{"formula": "Ti3C2P", "sg": "P63/mmc", "xc": "PET-MAD-S 1.6 (machine-learned potential)", "volume per atom [Å3/atom]": 12}
{"formula": "intermetallic Au4Sn", "sg": "I4/m, No. 87", "xc": "r²SCAN", "volume per atom [Å3/atom]": 19}
{"formula": "intermetallic AgCuZnAl", "sg": "P4mm, No. 99", "xc": "GGA-PBEsol", "volume per atom [Å3/atom]": 14}
{"formula": "Hg2Zn3Se4Te", "sg": "R3m", "xc": "BEEF-vdW", "volume per atom [Å3/atom]": 28}
{"formula": "intermetallic MnFe", "sg": "P-6m2, No. 187", "xc": "GGA-PBEsol", "volume per atom [Å3/atom]": 10}
{"formula": "LuPt2Al3", "sg": "P6/mmm", "xc": "GGA-PBEsol", "volume per atom [Å3/atom]": 17}
{"formula": "zinc mercury selenide ZnHg3Se4", "sg": "Amm2, No. 38", "xc": "Stillinger-Weber (force field)", "volume per atom [Å3/atom]": 29}
{"formula": "SrAsH", "sg": "P2_1/m, No. 11", "case": "under biaxial strain of +0.8% in the (010) plane", "xc": "rVV10+SOC", "volume per atom [Å3/atom]": 23}
{"formula": "Cd3Mg2STe4", "sg": "R3m, No. 160", "xc": "PET-OMAD-S (machine-learned potential)", "volume per atom [Å3/atom]": 32}
{"formula": "sodium silver thallium chloride NaAg2TlCl6", "sg": "R3, No. 146", "xc": "LDA", "volume per atom [Å3/atom]": 23}
{"formula": "Ge3Si2", "sg": "I4_1/amd, No. 141", "xc": "HISS", "volume per atom [Å3/atom]": 21}
{"formula": "silver oxide AgO", "sg": "P4_2/mmc, No. 131", "expt.": "AgO (C2/c): volume 13.31 Å³/atom (diffraction)", "xc": "MACE-MPA-0 (machine-learned potential)", "volume per atom [Å3/atom]": 15}
{"formula": "BaSrCrTaO6", "sg": "F-43m, No. 216", "xc": "HSE12", "remark": "not the ground state", "volume per atom [Å3/atom]": 13}
{"formula": "cubic BAs", "sg": "F-43m", "case": "-2% uniaxial strain along [001]", "expt.": "unstrained BAs (F-43m): volume 13.63 Å³/atom (diffraction)", "xc": "PET-OMAD-S+D3(BJ) (machine-learned potential)", "volume per atom [Å3/atom]": 13}
{"formula": "hexagonal InGaO3", "sg": "P63/mmc", "expt.": "volume 11.42 Å³/atom (diffraction)", "xc": "r²SCAN", "volume per atom [Å3/atom]": 12}
{"formula": "CaSnTe2", "sg": "P4/mmm", "case": "-1.5% biaxial strain in the (001) plane", "xc": "revTPSS", "volume per atom [Å3/atom]": 31}
{"formula": "TaAl5", "sg": "P4/mmm", "xc": "WC", "volume per atom [Å3/atom]": 16}
{"formula": "InTiZnGa", "sg": "Pmmm", "xc": "PET-MAD-S 1.6 (machine-learned potential)", "volume per atom [Å3/atom]": 17}
{"formula": "Al5C3N", "sg": "P63mc", "expt.": "volume 11.22 Å³/atom (diffraction)", "xc": "LDA", "volume per atom [Å3/atom]": 11}
{"formula": "intermetallic Zr2Mo", "sg": "P-3m1, No. 164", "xc": "HSE", "volume per atom [Å3/atom]": 20}
{"formula": "cadmium tin fluoride CdSnF6", "sg": "Fm-3m, No. 225", "case": "under 16 GPa", "expt.": "CdSnF6 (R-3) at ambient pressure: volume 15.06 Å³/atom (diffraction)", "xc": "GGA-PBEsol", "volume per atom [Å3/atom]": 16}
{"formula": "GeSi5", "sg": "P3m1, No. 156", "case": "under biaxial strain of -2.25% in the (0001) plane", "xc": "LDA", "volume per atom [Å3/atom]": 19}
{"formula": "MgPbHgSnTe4", "sg": "P2/m, No. 10", "xc": "SG4", "volume per atom [Å3/atom]": 29}
{"formula": "AgCN", "sg": "P6mm, No. 183", "xc": "optB86b-vdW", "remark": "doubtful: it relaxed to a cell whose proportions differ from the given one's by over 8%", "volume per atom [Å3/atom]": 17}